First-principles data

According to DFT (r2SCAN), the (0001) face of beta-tungsten disilicide (6.6 Å film) has a work function φ of 4.28 eV. When WSi2 (I4/mmm) is measured, the work function is 4.7 eV (approximate mid-value of reported values).
According to DFT-LDA, a sheet of CuScAsCl (R3m) (1 layer) has a total magnetic moment per atom of 0.00 μB per atom.
At the DFT (PBEsol) level, the (010) surface of CoB (Cmcm) (10.7 Å film) shows a mean nearest-neighbor separation of 1.949 angstrom, a film thickness (nucleus to nucleus) of 9.049 angstrom and a min. internuclear distance of 1.844 angstrom.
According to HSE06@PBE, the (001) face of orthorhombic barium iodide (#62) (16.3 Å film) has an ionization potential of 6.57 eV.
At the DFT (PBEsol) level, a neutral vacant tellurium site (Va$_{Te}$) in ClLaTe (#62) (24-atom cell) (remark: doubtful: the moment doesn't fit the electron count, so bands are partly filled on this k-mesh) shows a theoretical widest band gap in the vicinity of the Fermi level of 0.897 eV and a theoretical ε(lowest unoccupied) − ε(highest occupied) of 0.000 eV.
According to rVV10, a 2D sheet of 2H graphite (carbon) (3 layers) (remark: doubtful) has a work function φ of 4.35 eV. Experimentally, C (graphene, P63/mmc) has a work function of 4.34 eV (monolayer, film).
At the DFT (PBE) level, the (010) surface of Cd2SnO4 (Pbam) (14.9 Å film) (remark: doubtful: it includes the strain energy of another functional's geometry) shows a γ$_{surf}$ of 0.81 J/m^2.
According to DFT (PBEsol), the (001) face of titanium dioxide (#62) (18.1 Å film) has a γ$_{surf}$ of 0.79 J/m^2. In experiments on TiO2 (rutile, P42/mnm), the mean surface energy is 2.2 J/m² (surface enthalpy).